Computed values

With MS2, we obtain for Zr<sub>2</sub>CS<sub>2</sub> [No. 139] a calculated E<sub>g</sub> of 0.0 eV.
With DFT (r2SCAN), we obtain for Pd4Ni3 [R-3m] (spins ferromagnetic) a calculated E<sub>g</sub> of 0.0 eV.
With revPBE, we obtain for L12 Mg<sub>3</sub>Sn a calculated E<sub>g</sub> of 0.0 eV.
Calculations on Ga<sub>3</sub>P<sub>2</sub>As [No. 156] (under uniaxial strain of +2.25% in the [0001] direction, other dimensions fixed) with HSE06@PBE yield a calculated E<sub>g</sub> of 1.9 eV.
Calculations on Ba<sub>2</sub>HfTiSe<sub>6</sub> [No. 164] (under uniaxial strain of +3% in the [0001] direction) with PBE+SOC yield a calculated E<sub>g</sub> of 0.0 eV.
With DFT (PBEsol), we obtain for AuOH [Fddd] a calculated E<sub>g</sub> of 0.0 eV.
With hybrid DFT (HSE06), we obtain for Ga<sub>2</sub>PAs [No. 31] a calculated E<sub>g</sub> of 1.8 eV. In the lab, Ga2PAs (alloy, F-43m) shows a band gap of 2.0 eV (300 K).
With r2SCAN+rVV10, we obtain for TaReS<sub>3</sub>Se [No. 156] a calculated E<sub>g</sub> of 0.0 eV.
With PBE0@PBE, we obtain for KSbHf<sub>2</sub>O<sub>6</sub> [No. 121] a calculated E<sub>g</sub> of 3.7 eV.
With PBE0, we obtain for RbGeBrI<sub>2</sub> [No. 8] (under uniaxial strain of +2.4% in the [001] direction) a calculated E<sub>g</sub> of 2.2 eV.
Calculations on wurtzite SiGe with PW91 yield a calculated E<sub>g</sub> of 0.4 eV. When Si0.5Ge0.5 (alloy, amorphous) is measured, the optical gap is 1.45 eV (film, hydrogenated a-Si,Ge:H, about 50 at.% Ge, glow discharge, Tauc plot).
Calculations on Ti<sub>3</sub>S<sub>2</sub>Se<sub>4</sub> [No. 156] with hybrid DFT (HSE06) yield a calculated E<sub>g</sub> of 0.0 eV.
With DFT (LDA), we obtain for a sheet of GeP (-0.5% biaxial strain in its plane) a calculated E<sub>g</sub> of 1.6 eV.
Calculations on 24R-silicon carbide (-1.5% equibiaxial strain in (0001), other strain components zero) with DFT (PBEsol) yield a calculated E<sub>g</sub> of 1.5 eV. Measurements on unstrained SiC (24-layer polytype, R3m) find a band gap of 2.73 eV (the lowest indirect exciton gap, at an unstated temperature).
Calculations on ScGaSi<sub>2</sub>O<sub>7</sub> [No. 5] with hybrid DFT (HSE06) yield a calculated E<sub>g</sub> of 5.9 eV.
With rev-vdW-DF2, we obtain for CrNiAs<sub>2</sub>Se<sub>6</sub> [No. 5] (pressurized to 8 GPa) a calculated E<sub>g</sub> of 0.0 eV.
With DFT (LDA), we obtain for a nanosheet of Hf<sub>3</sub>Se<sub>5</sub>Te (uniaxially strained by +0.8% along a shortest lattice vector) a calculated E<sub>g</sub> of 0.4 eV.
With HSE06@PBE, we obtain for Ba<sub>2</sub>OTe [No. 156] (pressurized to 3 GPa) a calculated E<sub>g</sub> of 1.7 eV. Measurements on Ba2OTe (P4/nmm) find an optical gap of 2.93 eV (for light polarised perpendicular to c, at an unstated temperature, by optical absorption, on a thin flake of a single crystal).
With HSE06@PBE, we obtain for SiGeO<sub>4</sub> [No. 1] (P1 ordering, 62% unlike pairs) a calculated E<sub>g</sub> of 6.2 eV.
Calculations on Li<sub>2</sub>NbBiO<sub>6</sub> [No. 146] (under uniaxial strain of -2.4% in the [1-100] direction, other dimensions fixed) with HSE06@PBE yield a calculated E<sub>g</sub> of 3.0 eV.
With r2SCAN+rVV10, we obtain for PbCdS<sub>2</sub> [No. 8] (pressurized to 1 GPa) a calculated E<sub>g</sub> of 0.0 eV.
With HSE06@PBE, we obtain for In<sub>3</sub>GaAl<sub>2</sub>N<sub>6</sub> [No. 156] (biaxially strained by +0.5% in the (10-10) plane) a calculated E<sub>g</sub> of 1.2 eV.
Calculations on MnP-type PdGe [Pnma] with rSCAN yield a calculated E<sub>g</sub> of 0.0 eV.
Calculations on Tl<sub>3</sub>SbS<sub>3</sub> [No. 160] with B3PW91 yield a calculated E<sub>g</sub> of 2.6 eV. In experiments on it, the band gap is 1.48 eV (direct).
Calculations on lanthanum scandate [No. 194] with r2SCAN+rVV10 yield a calculated E<sub>g</sub> of 3.7 eV. Measurements on LaScO3 (Pnma) find a band gap of 6.0 eV (onset of optical conductivity).
With DFT (PBEsol), we obtain for copper(II) sulfide [No. 225] (fixed CuSe cell) a calculated E<sub>g</sub> of 0.0 eV.
With r2SCAN+D3(BJ), we obtain for GaAlPSb [R3m] a calculated E<sub>g</sub> of 0.0 eV.
Calculations on SnGeSi<sub>2</sub>O<sub>8</sub> [No. 1] (under uniaxial strain of +1.6% in the [001] direction, other dimensions fixed) with HSE06@PBE yield a calculated E<sub>g</sub> of 4.7 eV.
Calculations on GeSi2 [C2/m] with PBE0@PBE yield a calculated E<sub>g</sub> of 1.7 eV.
With rev-vdW-DF2, we obtain for CaSc<sub>2</sub>ZrO<sub>6</sub> [No. 121] (pressurized to 5 GPa) a calculated E<sub>g</sub> of 2.6 eV.
With hybrid DFT (HSE06), we obtain for silver chloride [No. 186] a calculated E<sub>g</sub> of 2.7 eV. Measurements on AgCl (phase not stated) find a band gap of 3.2 eV (50 K).
Calculations on B2 ScRu (biaxially strained by -0.75% in the (001) plane) with DFT (PBEsol) yield a calculated E<sub>g</sub> of 0.0 eV.